Task: estimate the HSE result for pyrite-type PdF<sub>2</sub>.
Answer: calculated band gap 3.01 eV

Task: estimate the HSE result for Sr<sub>2</sub>YGa<sub>2</sub>S<sub>6</sub>F (P-42<sub>1</sub>m).
Answer: calculated band gap 3.84 eV

Q: What does DD-r2SCANH with spin-orbit coupling give for K2ZnZrSe3S (Pm)?
A: The calculated band gap is 1.69 eV.

Task: estimate the HSE result for Sr2Cd2As2S (R-3m).
Answer: calculated band gap 1.61 eV

Q: What does r²SCAN give for olivine-type Ca<sub>2</sub>SiSe<sub>4</sub>?
A: The calculated band gap is 2.88 eV.

Task: estimate the HSE result for AlNbCl8 (P41).
Answer: calculated band gap 3.59 eV

Q: What does HSE give for C<sub>4</sub>N<sub>4</sub>S<sub>3</sub> (Pbcn)?
A: The calculated band gap is 3.59 eV.

Q: What does HSE give for GeSi7 (Pmma)?
A: The calculated band gap is 1.02 eV.

Q: What does r²SCAN give for Y2W3O12 (P213)?
A: The calculated band gap is 5.22 eV.

Task: estimate the HSE result for LiPb<sub>4</sub>GdTh<sub>6</sub>Cl<sub>36</sub> (P3).
Answer: calculated band gap 4.92 eV

Task: estimate the HSE result for PrOs<sub>2</sub> (Ama2) (remark: 4f levels left out).
Answer: calculated band gap 0.00 eV

Q: What does r2SCAN+rVV10 give for Rb<sub>3</sub>Rh<sub>9</sub>In<sub>3</sub>Sn<sub>8</sub> (P-6m2)?
A: The calculated band gap is 0.00 eV.

Q: What does HSE give for Sr<sub>2</sub>ZrSnSi<sub>2</sub>O<sub>10</sub> (Pna2<sub>1</sub>)?
A: The calculated band gap is 5.58 eV.

Task: estimate the DD-RSH-CAM result for α-Li<sub>3</sub>BN<sub>2</sub>.
Answer: calculated band gap 5.94 eV

Task: estimate the HSE result for TiGeO<sub>4</sub> (Cmmm).
Answer: calculated band gap 2.91 eV

Task: estimate the HSE result for Y<sub>2</sub>MgGeO<sub>6</sub> (P2<sub>1</sub>/c).
Answer: calculated band gap 6.72 eV

Task: estimate the HSE result for Pa<sub>3</sub>Co<sub>3</sub>Sb<sub>4</sub> (I-43d).
Answer: calculated band gap 1.09 eV

Q: What does r²SCAN give for B<sub>2</sub>AsP (Pna2<sub>1</sub>)?
A: The calculated band gap is 1.32 eV.

Q: What does HSE give for MgZn<sub>3</sub>O<sub>4</sub> (Pmn2<sub>1</sub>)?
A: The calculated band gap is 3.21 eV.
Experimentally, MgZn3O4 (alloy, P63mc) has a band gap of 3.83 eV (film, optical absorption).

Q: What does DD-RSH-CAM with spin-orbit coupling give for HgVO<sub>3</sub> (P-1)?
A: The calculated band gap is 3.23 eV.

Task: estimate the G0W0 with spin-orbit coupling result for K2PbSnBr2Cl4 (P1).
Answer: calculated band gap 3.50 eV

Q: What does HSE give for MgBe<sub>10</sub>C<sub>4</sub>N<sub>2</sub> (P-4m2)?
A: The calculated band gap is 2.43 eV.

Q: What does HSE give for θ-Al<sub>2</sub>O<sub>3</sub> (C2/m)?
A: The calculated band gap is 6.57 eV.
In experiments on it, the band gap is 7.4 eV (θ).

Task: estimate the r²SCAN result for beta-SO3 (P21/c).
Answer: calculated band gap 6.22 eV

Q: What does r²SCAN give for Ni<sub>7</sub>Pt<sub>2</sub> (C2/m)?
A: The calculated band gap is 0.00 eV.

Task: estimate the HSE result for Ba<sub>2</sub>CaSnTe<sub>4</sub> (P2/m).
Answer: calculated band gap 2.10 eV

Task: estimate the TASK result for AlTaN<sub>2</sub> (P6<sub>3</sub>/mmc).
Answer: calculated band gap 1.45 eV

Q: What does r²SCAN give for Sc<sub>3</sub>ZrAs<sub>4</sub> (P4/mmm)?
A: The calculated band gap is 0.00 eV.

Q: What does GGA-PBEsol give for Ti (P6/mmm)?
A: The calculated band gap is 0.00 eV.
Experimentally, Ti (P63/mmc) has a band gap of 0 eV (a metal, no gap).

Task: estimate the HSE result for FeCr<sub>2</sub>S<sub>4</sub> (C2/m).
Answer: calculated band gap 1.58 eV

Q: What does HSE give for YbCu<sub>7</sub>Mn<sub>4</sub>AlGe<sub>3</sub>Se<sub>16</sub> (P1)?
A: The calculated band gap is 1.40 eV.

Task: estimate the r2SCAN+rVV10 result for MoO<sub>2</sub>Cl<sub>2</sub> (Fmm2).
Answer: calculated band gap 2.49 eV